At the PET-OMAD-S (machine-learned potential) level, Rb$_2$NbCl$_6$ (Fm-3m) shows a lowest q = 0 optical phonon frequency ν$_{opt}$ (minus sign if imaginary) of 39.16 cm^-1.

According to LDA, Er$_2$CuAl$_3$ (R-3m) (uniaxially strained by -1.6% along [0001]) has an average strain perpendicular to the loading direction of 0.349 %.

When Fe2Ni (alloy, Fm-3m) is measured, the Debye temperature is 372.7 K (from elastic constants, from ultrasonic elastic constants at 298 K). According to MACE-MPA-0 (machine-learned potential), Fe2Ni (Fm-3m) has a polycrystalline longitudinal elastic wave velocity v$_l$ of 4.572 km s⁻¹, a v$_t$ (polycrystal) of 1.541 km s⁻¹ and a Debye temperature from elastic constants of 216.1 K.

According to PET-OMAD-S (machine-learned potential), Ge3C (P3m1) has a single-crystal elastic constant C44 of 2.17 GPa.

According to rev-vdW-DF2, CdSnO2 (P4/nmm) has a V/N of 20.1 A^3/atom.

At the PW91 level, VWN$_2$ (R-3m) (keeping the TiWN$_2$ lattice) shows a density of states N(E) averaged over approximately E$_F$ ± 0.2 eV of 0.920 states/eV per atom, a Fermi velocity averaged over the Fermi surface of 3.577 10⁵ m/s, a spin polarisation of the electronic states near the Fermi level of 42.93 % and a largest local spin magnetic moment μ$_{spin}$ of 1.169 Bohr magnetons.

At the PBEsol level, Ti$_3$V$_2$CN$_4$ (R3m) (at 6 GPa) shows a density of states N(E) averaged over approximately E$_F$ ± 0.2 eV of 0.475 states/eV per atom.

According to MACE-MPA-0 (machine-learned potential), ordered Sr$_{0.5}$Ca$_{0.5}$PbO$_3$ (I-42m) (remark: without LO-TO splitting) has a top zone-centre optical mode of 659 cm^-1.

At the r²SCAN level, cubic perovskite calcium zirconate (at 4.5 GPa) shows a calculated E$_g$^dir of 4.233 eV.

According to PBE, Sr2MnTeO6 (C2/m) has a total magnetic moment per atom of 0.50 μB/atom.

According to SevenNet-0 (machine-learned potential), RuIrNiSi$_6$ (I4mm) has a compression modulus of 139 GPa.

According to LDA, ordered Hf$_{0.5}$Zr$_{0.5}$O$_2$ (Pc) (remark: doubtful: it includes the strain energy of another functional's geometry) has a formation energy from the elements of -3.88 eV/atom.